In the lab, Ti2O3 (R-3c) shows a volume of 10.44 Å³/atom (diffraction). At the SevenNet-l3i5 (machine-learned potential) level, Ti2O3 in R-3c shows a volume of 10.6 Å³/atom. According to GGA-PBE, AuYH4 in No. 65 (remark: doubtful: it includes the strain energy of another functional's geometry) has a formation energy of -0.15 eV/atom. According to r²SCAN, Hf3GeO8 in P-4m2 (remark: doubtful: it includes the strain energy of another functional's geometry) has a formation energy of -3.21 eV/atom. At the GGA-PBEsol level, ordered Zr0.75Ti0.25SSe in No. 156 (remark: doubtful: it includes the strain energy of another functional's geometry) shows a formation energy of -1.39 eV/atom. According to PET-OMat-S (machine-learned potential), disilver selenide (Ag2Se) in No. 139 (under biaxial strain of -0.5% in the (001) plane) has a lowest optical phonon at the zone centre (negative if imaginary) of 39.32 cm⁻¹. According to GFN1-xTB (tight binding), In5GaN6 in No. 157 has a shear modulus (Hill average) of 31.82 GPa, a Young's modulus (Hill average) of 84.30 GPa, an elastic constant C11 of 126.0 GPa, an elastic constant C12 of 58.56 GPa, an elastic constant C13 of 52.43 GPa and an elastic constant C33 of 142.7 GPa. At the GGA-PBEsol level, Ti4CN3 in R-3m (+3% biaxial strain in the (0001) plane) shows a calculated band gap of 0.00 eV. When CaSi2 (R-3m) is measured, a = 3.825, c = 15.882 Å (3-layer polytype, powder X-ray diffraction). When CaSi2 (C12, R-3m) is measured, the density is 2.5 g/cm³. At the GGA-PBEsol level, tr3-calcium disilicide shows a lattice constant a of 3.809 Å, a lattice constant c of 15.66 Å, a density of 2.435 g/cm³, a mean distance to the nearest neighbour of 2.622 Å, a shortest distance from Si to its first shell of neighbours of 2.405 Å and a longest distance from Si to its first shell of neighbours of 2.405 Å. Experimentally, unstrained MnNi2Sn (Fm-3m) has a volume of 13.85 Å³/atom (diffraction). At the MACE-MPA-0 (machine-learned potential) level, Heusler MnNi2Sn in No. 225 (-2% uniaxial strain parallel to [110]) shows a volume of 13.9 Å³/atom. According to PET-OMat-S+D3(BJ) (machine-learned potential), ordered GeS0.25Se1.75 in No. 5 (remark: doubtful: it relaxed to a cell whose proportions differ from the given one's by over 8%) has a bulk modulus of 22 GPa. At the PET-OMAD-S (machine-learned potential) level, CsAg2SbTe4 in No. 121 (remark: without LO-TO splitting) shows a highest zone-center phonon frequency of 185 cm-1. According to r²SCAN, NbTi3Si2Ge2 in No. 47 (+2% uniaxial strain parallel to [001]) has a volume of 15.6 Å³/atom. At the MACE-MPA-0 (machine-learned potential) level, Pb2LaNbO6 in P4/mmm shows a volume of 16.4 Å³/atom. According to rev-vdW-DF2, CdPbO2 in No. 99 (at 6 GPa) has a lattice constant a of 4.212 Å, a lattice constant c of 3.494 Å, a density of 9.420 g/cm³, a mean distance to the nearest neighbour of 2.256 Å, a shortest distance from Cd to its first shell of neighbours of 2.209 Å and a longest distance from Cd to its first shell of neighbours of 2.209 Å. Measurements on ZnSe (F-43m) find a band gap of 2.58 eV (sphalerite, at Γ). At the DFT-LDA level, sphalerite zinc monoselenide shows a calculated smallest direct gap of 1.051 eV. According to MEAM (force field), ζ-Nb4C3 has a volume of 12.9 Å³/atom. According to GGA-PBE, TiSnO4 in Pnc2 has a static dielectric constant of 22.8. According to GGA-PBE, ordered Ta0.75Nb0.25W0.25Mo0.75 in No. 35 (under biaxial strain of -0.5% in the (001) plane) has a volume of 16.8 Å³/atom. At the PET-MAD-S 1.6 (machine-learned potential) level, cadmium silicon diarsenide (CdSiAs2) in No. 160 (ε_biax = +2.4% in the (0001) plane, all other strains zero) shows an energy relative to the unstrained cell of 11.64 meV/atom and a mean in-plane stress, positive in tension of 2.983 GPa. At the PW91 level, a 2D sheet of ZrPtSe4 shows a calculated smallest direct gap of 0.885 eV. According to GGA-PBEsol, Tl2Pb2CuO6 in I4/mmm (on the lattice of Tl2Ba2CuO6) has a density of states within about 0.4 eV of the Fermi level of 0.091 states/eV per atom. At the PET-MAD-S 1.6 (machine-learned potential) level, Nb3WO8 in P2/m (-2% biaxial strain in the (001) plane) shows a volume of 11.4 Å³/atom. According to DFT-LDA, WBiF in No. 187 (at 1 GPa) has a volume of 17.7 Å³/atom. At the PET-OMat-S (machine-learned potential) level, Cu2CdPbTe4 in I-42m shows a bulk modulus of 42 GPa.